- orthorhombic Ca2 Ga2 O5 [Pbca]: DFT-r2SCAN net magnetic moment μ 0.0 μ_B/atom
- monoclinic C36 Ga11 N12 Sb1 Si36 [Cm]: DFT-HSE06 theoretical band gap in the presence of spin-orbit coupling 1.33 eV
- Sr2(CN2)F2 [Cmce]: r2SCAN+rVV10 elastic shear modulus 34 GPa, modulus of elasticity 90 GPa
- trigonal Se1 Te1 Ti1 [P3m1], (0001) facet: r2SCAN+D4 γ_surf 0.1 J/m2
- monoclinic Ge1 Pt5 [C2/m]: DFT-r2SCAN average volume per atom 15 Å3/atom
- Ag2MgSiS4 [I-4], (211) surface: DFT-r2SCAN γ_surf 0.5 J/m2
- Hf2Be2Tl [P4/mbm], (111) surface: DFT-r2SCAN workfunction 4.2 eV
- TiNbSbO6 [Cc], (11-1) surface: DFT-r2SCAN γ_surf 0.9 J/m2
- cubic Al1 Mn1 Ni6 [Fm-3m]: DFT-r2SCAN compression modulus 192 GPa
- CdZn4Se5 [I-4m2]: G0W0@r2SCAN theoretical E_g (G0W0) 2.43 eV [lab value: Cd0.2Zn0.8Se (alloy, zincblende, F-43m): band gap = 2.37 eV (film, 300 K, spectroscopic ellipsometry)]
- indium(III) phosphide: the study of doping limits (r2SCAN, against HSE06's band edges) upper limit of the Fermi level under n-type doping, measured down from the CBM -0.95 eV, p-type Fermi level limit above E_v -0.42 eV, lesser of the p-type doping limit above E_V and the n-type doping limit below E_C -0.95 eV
- langasite-type STGS: DFT-HSE06 theoretical electronic band gap 5.8 eV
- orthorhombic barium metasilicate: DFT-HSE06 theoretical minimum vertical gap between the valence and conduction bands 6.50 eV, theoretical band gap in the presence of spin-orbit coupling 6.37 eV
- lead molybdenum sulfide Chevrel phase, (10-11) facet: DFT-r2SCAN γ_surf 0.4 J/m2
- Ti₅Al₂C₃ MAX phase, (01-12) facet: DFT-r2SCAN workfunction 4.0 eV
- rhombohedral La4 N4 Th1 [R-3m]: DFT-r2SCAN D_calc 7.46 g cm⁻³, energy relative to competing phases 6 meV atom⁻¹, cohesion energy 5.98 eV/atom, total DOS at the Fermi energy 0.35 per eV per atom